Computed values

HfO2 (001) in Pbca, film thickness 10.1 Å by DFT-PBEsol → valence band maximum below the vacuum level 7.23 eV
MgZnSn2O6 in R3 by DFT-PBEsol → elastic stiffness c33 219.8 GPa, elastic stiffness c44 50.59 GPa, highest Γ-point phonon frequency of the simulation cell 610.3 cm^-1, polycrystalline Poisson's ratio ν (Hill average) 0.320, longitudinal sound speed in the polycrystalline material 6.273 km s⁻¹, transverse elastic wave velocity in the polycrystal 3.230 km s⁻¹
wurtzite CdTe in P63mc by PBE+D3(BJ) → calculated band gap 0.83 eV [experimental value: CdTe (wurtzite, P63mc): band gap 1.53 eV (nanostructure, micro-photoluminescence)]
cassiterite (SnO2), (100) surface plane, film thickness 4.8 Å by PBE+D3(BJ) → surface energy σ 1.37 J/m2